r2SCAN+rVV10 predicts that SnHgCu2Te3S (Cm) has a shear modulus G of 21 GPa and a Young's modulus of 55 GPa.
r2SCANh predicts that Hg2MgSe3 (Cc) has an atomic volume of 28.2 Å^3/atom.
r2SCAN, with independent particles gives TaTe5 (Cmcm) an imaginary refractive index k of the film at 365 nm of 2.27 and a Re(ñ) of the film at 365 nm of 2.47.
Boltzmann equation in r2SCAN predicts that K2PtC2 (P-3m1) has a coherence fraction κC/(κP + κC) at 300 K from r2SCAN BTE calculations of 2.00 %, a κL,max/κL,min at 300 K (r2SCAN, BTE) of 9.12, a κ_lat along the lowest-conductivity axis (T = 300 K, BTE, r²SCAN) of 2.31 W/(m·K), a mean relative phonon linewidth at 300 K (r2SCAN) of 2.4 % and an avg. lattice thermal conductivity (LTC) at 300 K with the r2SCAN meta-GGA of 8.56 W/(m·K).
r²SCAN predicts that a (20-21) slab of GaTi3C2 MAX phase has a surface formation energy of 2.23 J/m².
r²SCAN gives Hf2GaSb3 (P-4m2) a crystallographic density Dx of 9.91 g/cm^3, an energy above the lowest-energy combination of other phases of -18 meV per atom, a cohesive energy of the solid of 4.38 eV per atom and an electronic DOS g(EF) of 0.34 per eV per atom.
HSE gives GeW2O8 (P2/c) a BTE-calculated κ_latt in the direction of easiest heat flow at 300 K (DFT-HSE06) of 9.91 W/(m·K).
Meep, on r2SCAN gives Ca3Rh4Ga4 (I-43m) an ER of the wire-grid polarizer (WGP) at 193 nm of 13.1 dB and a transmittance of the wire-grid polariser at a wavelength of 193 nm of 24 %.
r2SCAN, from the Fermi surface gives In3AuZr4 (P4/mmm) a mean plasma frequency of 3.92 eV.
r²SCAN gives MnIrBr6 (R-3) (temperature: 300) (remark: without scattering by electrons or spins) a κL along the highest-κ direction at 300 K (r2SCAN, BTE) of 1.62 W/(m·K), an isotope-pure κph at T = 300 K, averaged over directions (BTE, r2SCAN) of 1.38 W/(m·K), a lattice contribution to the thermal conductivity along a at 300 K (Boltzmann transport, r2SCAN functional) of 1.25 W/(m·K), a phonon thermal conductivity along b at 300 K from r²SCAN Boltzmann transport calculations of 1.25 W/(m·K) and a lattice thermal conductivity κL in the c direction at 300 K from the phonon BTE with the r2SCAN functional of 1.62 W/(m·K).
HSE predicts that SnGa2MgN4 (Pmn21) has a calculated min. direct gap of 2.57 eV.
HSE predicts that AlYO3 (Pnma) has a calculated min. direct gap of 7.46 eV, a crystallographic density Dx of 5.37 g/cm^3 and an energy above the lowest-energy combination of other phases of 7 meV per atom. Experiment gives AlYO3 (Pnma) a density of 5.36 g/cm³ (GdFeO3 type).
r²SCAN predicts that NbHfC2 (I41/amd) has a shear modulus G of 210 GPa and a Young's modulus of 504 GPa.
GGA-PBEsol gives B2 AlNi a K0 of 174 GPa. In experiments on AlNi (Pm-3m), the bulk modulus is 158 GPa.
r²SCAN predicts that a (001) slab of IrMn2 (Cmcm) has a surface formation energy of 2.21 J/m².
r²SCAN predicts that Ta3O8 (Pmma) has a shear modulus G of 79 GPa and a Young's modulus of 209 GPa.
r2SCAN+rVV10 gives BiYSe3 (R3m) a formation energy from the elements of -1.28 eV per atom.
HSE predicts that Ba6ZrO8 (I4/mmm) has a calculated min. direct gap of 3.49 eV.
r²SCAN gives Zn4Sr3 (Immm) a net spin moment of 0.00 μB/atom.
r2SCAN+rVV10 gives a (01-11) slab of In2Te (P-3m1) a surface formation energy of 0.38 J/m².
r2SCANh gives pseudowollastonite-type BaGeO3 a formation energy from the elements of -2.52 eV per atom.
r²SCAN gives ThBa6O8 (Fm-3m) a lattice contribution to the thermal conductivity along a at 300 K (Boltzmann transport, r2SCAN functional) of 1.60 W/(m·K), a phonon thermal conductivity along b at 300 K from r²SCAN Boltzmann transport calculations of 1.60 W/(m·K), a lattice thermal conductivity κL in the c direction at 300 K from the phonon BTE with the r2SCAN functional of 1.60 W/(m·K), a Λ50 at 300 K (phonon BTE, r2SCAN) of 5.6 nm, an isotope-pure κph at T = 300 K, averaged over directions (BTE, r2SCAN) of 1.60 W/(m·K) and a r2SCAN BTE 4ph share of heat-carrying phonon scattering at T = 300 K of 16.3 %.
HSE gives AlInCu2Te4 (I-4) a calculated min. direct gap of 1.56 eV, a crystallographic density Dx of 5.56 g/cm^3 and an energy above the lowest-energy combination of other phases of 3 meV per atom.
r²SCAN gives Ba2ScIrO6 (Fm-3m) a formation energy from the elements of -2.65 eV per atom.
r2SCAN+rVV10 predicts that a (10-12) slab of Sn3Hf5 (P63/mcm) has a surface formation energy of 1.85 J/m².
HSEsol gives CsErTe2 (P63/mmc) (remark: 4f levels left out) a calculated bandgap of 1.86 eV.
r2SCAN+U gives MnSrO2Br (Cmcm) an atomic volume of 19.6 Å^3/atom.
r²SCAN gives SnAs (Pm-3m) a crystallographic density Dx of 7.10 g/cm^3, an energy above the lowest-energy combination of other phases of 393 meV per atom, a cohesive energy of the solid of 2.72 eV per atom and an electronic DOS g(EF) of 0.54 per eV per atom.
HSE gives CrNa2F4 (P21/c) a calculated bandgap of 3.57 eV.
HSEsol predicts that AlSb has an electronic dielectric constant of 9.98, a frequency of the lowest-lying optic mode at the zone centre of 323 cm-1 and a highest zone-centre vibrational frequency including the LO shift of 343 cm-1. Experiment gives AlSb (F-43m) an electronic permittivity of 10.24 (cubic).
r2SCAN+rVV10 predicts that a (110) slab of SnAl4Sb2Te (I-42m) has a surface formation energy of 0.72 J/m².
r2SCAN+rVV10 gives CdSnSb2 (I-42d) a K0 of 45 GPa.